LiY2RuI2 [P-3m1]; r2SCAN+rVV10, from the Fermi surface; mean plasma frequency: 2.48 eV
orthorhombic Th3Tc3Ga8 [Immm]; r2SCAN, from the Fermi surface; mean plasma frequency: 2.28 eV
hexagonal Nd3HfSb5 [P63/mcm]; r2SCAN+rVV10, from the Fermi surface; mean plasma frequency: 3.24 eV
orthorhombic YRu2RhB2 [Cmmm]; r2SCAN, from the Fermi surface; mean plasma frequency: 4.21 eV
rhombohedral lanthanum monohydride [R-3m]; r2SCAN+rVV10, from the Fermi surface; mean plasma frequency: 3.13 eV
fluorite-type lanthanum dihydride; r2SCAN+rVV10, from the Fermi surface; mean plasma frequency: 4.01 eV [expt.: LaH2 (Fm-3m): plasma energy 3.88 eV (film, ellipsometry)]
monoclinic Sr6Pd3P5 [Cm]; r2SCAN, from the Fermi surface; mean plasma frequency: 2.29 eV
rhombohedral CaW2O6 [R32]; r2SCAN, from the Fermi surface; mean plasma frequency: 5.41 eV
Hf2Al [I4/mcm]; r2SCAN+rVV10, from the Fermi surface; mean plasma frequency: 3.65 eV
orthorhombic NbCoSi [Pnma]; r2SCAN, from the Fermi surface; mean plasma frequency: 1.60 eV
tetragonal LaNiAsO [P4/nmm]; r2SCAN, from the Fermi surface; mean plasma frequency: 3.84 eV
rhombohedral CsCu4As2 [R-3m]; r2SCAN, from the Fermi surface; mean plasma frequency: 3.81 eV
rhombohedral AgPbO2 [R-3m]; r2SCAN, from the Fermi surface; mean plasma frequency: 4.02 eV
tetragonal ThIr2Si2 [P4/nmm]; r2SCAN, from the Fermi surface; mean plasma frequency: 3.52 eV
rhombohedral Ba4Pd3P5 [R3]; r2SCAN, from the Fermi surface; mean plasma frequency: 1.51 eV
delta-NbNi3; r2SCAN, from the Fermi surface; mean plasma frequency: 3.45 eV
orthorhombic Sr2OsN3 [Imm2]; r2SCAN, from the Fermi surface; mean plasma frequency: 3.12 eV
orthorhombic NaBaIr4As4 [Cmmm]; r2SCAN+rVV10, from the Fermi surface; mean plasma frequency: 3.26 eV
NbRh2B2 [Cc]; r2SCAN, from the Fermi surface; mean plasma frequency: 2.07 eV
trigonal diniobium carbide [P-3m1]; r2SCAN+rVV10, from the Fermi surface; mean plasma frequency: 3.11 eV
tetragonal Pa2Ga [I4/mcm]; PBE, from the Fermi surface; mean plasma frequency: 3.54 eV
orthorhombic CaMgPt [Pnma]; r2SCAN, from the Fermi surface; mean plasma frequency: 4.29 eV
tetragonal Zr5FeSn2 [I4/mcm]; r2SCAN+rVV10, from the Fermi surface; mean plasma frequency: 2.55 eV
trigonal SnSiP [P-3m1]; r2SCAN, from the Fermi surface; mean plasma frequency: 4.92 eV